With SevenNet-0 (machine-learned potential), we obtain for NbNF (space group Pmn21, no. 31) a volume of 13.3 Å^3/atom.
Calculations on MoSSe (space group P-6m2, no. 187) (+0.75% biaxial strain in the (0001) plane) with DFT-LDA yield a volume of 18.4 Å^3/atom.
Calculations on cubic columbium carbide with DFT (PBE) yield a volume of 11.3 Å^3/atom. Experiment gives it a volume of 11.16 Å³/atom (diffraction).
With rVV10, we obtain for B2NP (space group P-6m2, no. 187) a volume of 12.8 Å^3/atom.
With DFT (PBE), we obtain for InGa3As3Sb (space group Pmm2, no. 25) a volume of 26.6 Å^3/atom.
With SevenNet-l3i5 (machine-learned potential), we obtain for HfZr2TiO8 (space group P-42m, no. 111) (+1.5% uniaxial strain along [001]) a volume of 11.2 Å^3/atom.
With PBE+D3(BJ), we obtain for WMoS4 (space group P-6m2) a volume of 17.3 Å^3/atom.
Calculations on CoPtNi2 (space group R3m, no. 160) with PET-OMat-S (machine-learned potential) yield a volume of 12.3 Å^3/atom.
With MACE-MPA-0 (machine-learned potential), we obtain for CdHgSTe (space group P4/mmm, no. 123) a volume of 25.6 Å^3/atom.
Calculations on VZr2TaSi4 (space group Pmm2, no. 25) with DFT (PBEsol) yield a volume of 15.9 Å^3/atom.
With MACE-MPA-0 (machine-learned potential), we obtain for anti-CdCl2-type dicesium oxide (space group R-3m, no. 166) a volume of 38.3 Å^3/atom. In the lab, it shows a volume of 33.10 Å³/atom (diffraction).
Calculations on W2Se3S (space group Cm, no. 8) with PBE+D3(BJ) yield a volume of 19.3 Å^3/atom.